PET-OMAD-S (machine-learned potential) gives an ultrathin sheet of Sn2SSe (uniaxial Δa/a0 = +1.2%, with a the shortest lattice vector) (remark: without LO-TO splitting) a highest optical phonon frequency at Γ of 266 1/cm.
PBEsol gives cubic PtLiSi (space group F-43m) (remark: without LO-TO splitting) a highest optical phonon frequency at Γ of 433 1/cm.
MACE-MPA-0 (machine-learned potential) gives a sheet of FeS (remark: without LO-TO splitting) a highest optical phonon frequency at Γ of 417 1/cm.
Stillinger-Weber (force field) gives an ultrathin sheet of MoSeTe (remark: without LO-TO splitting) a highest optical phonon frequency at Γ of 379 1/cm.
SevenNet-0 (machine-learned potential) predicts that rhombohedral Hf5AlSiC3 (space group R3m) (remark: without LO-TO splitting) has a highest optical phonon frequency at Γ of 572 1/cm.
MACE-MPA-0 (machine-learned potential) predicts that trigonal Na6Te5O (space group P31m) (remark: without LO-TO splitting) has a highest optical phonon frequency at Γ of 487 1/cm.
PBE predicts that SnGe (space group F-43m) (remark: without LO-TO splitting) has a highest optical phonon frequency at Γ of 217 1/cm.
PET-OMat-S (machine-learned potential) gives MnFePd3Co3 (space group Amm2) (remark: without LO-TO splitting) a highest optical phonon frequency at Γ of 245 1/cm.
MACE-MPA-0 (machine-learned potential) gives tetragonal Bi2ScAlO6 (space group P4/mmm) (remark: without LO-TO splitting) a highest optical phonon frequency at Γ of 700 1/cm.
PBE+D3 predicts that Hg2Cd2S3Se (space group P3m1) (remark: without LO-TO splitting) has a highest optical phonon frequency at Γ of 281 1/cm.
PBEsol gives monoclinic LuYTa2O8 (space group C2) (remark: without LO-TO splitting) a highest optical phonon frequency at Γ of 807 1/cm.
PBE+D3 predicts that orthorhombic In2GaAs3 (space group Imm2) (remark: without LO-TO splitting) has a highest optical phonon frequency at Γ of 260 1/cm.
PBEsol predicts that zincblende ZnTe (under biaxial strain of +2.4% in the (001) plane, other dimensions fixed) (remark: without LO-TO splitting) has a highest optical phonon frequency at Γ of 166 1/cm. When unstrained ZnTe (F-43m) is measured, the highest zone-centre phonon is 176.8 cm⁻¹ (inelastic neutron scattering at room temperature).
r2SCAN gives tetragonal RuNiSi4 (space group P4/mmm) (remark: without LO-TO splitting) a highest optical phonon frequency at Γ of 396 1/cm.
PET-MAD-S 1.6 (machine-learned potential) predicts that trigonal Mg2Hg2Se3Te (space group P3m1) (remark: without LO-TO splitting) has a highest optical phonon frequency at Γ of 309 1/cm.
PBEsol predicts that tetragonal Li6O2ClBr (space group P4/mmm) (biaxially strained by +2% in the (001) plane) (remark: without LO-TO splitting) has a highest optical phonon frequency at Γ of 597 1/cm.
PBEsol gives GaAlPAs (space group R3m) (remark: without LO-TO splitting) a highest optical phonon frequency at Γ of 420 1/cm.
PBE predicts that orthorhombic GeHf2O6 (space group C222) (remark: without LO-TO splitting) has a highest optical phonon frequency at Γ of 953 1/cm.
PBE gives Ag2InGaO4 (space group P-6m2) (remark: without LO-TO splitting) a highest optical phonon frequency at Γ of 625 1/cm.
GFN1-xTB (tight binding) gives TiO2 (space group P3221) (+1.6% biaxial strain in the (0001) plane) (remark: without LO-TO splitting) a highest optical phonon frequency at Γ of 825 1/cm. Measurements on unstrained TiO2 (rutile, P42/mnm) find a highest zone-centre phonon of 826 cm⁻¹ (Raman-active B2g mode).
r2SCAN gives trigonal InBN2 (space group P3m1) (remark: without LO-TO splitting) a highest optical phonon frequency at Γ of 1148 1/cm.
PBE gives tetragonal CrMoO6 (space group P4mm) (remark: without LO-TO splitting) a highest optical phonon frequency at Γ of 1027 1/cm.
MACE-MPA-0 (machine-learned potential) gives trigonal MgSc2HfO6 (space group P-3m1) (remark: doubtful: it relaxed to a cell whose proportions differ from the given one's by over 8%; without LO-TO splitting) a highest optical phonon frequency at Γ of 774 1/cm.
PET-OMAD-S (machine-learned potential) gives hexagonal TaNbN2 (space group P-6) (remark: without LO-TO splitting) a highest optical phonon frequency at Γ of 710 1/cm.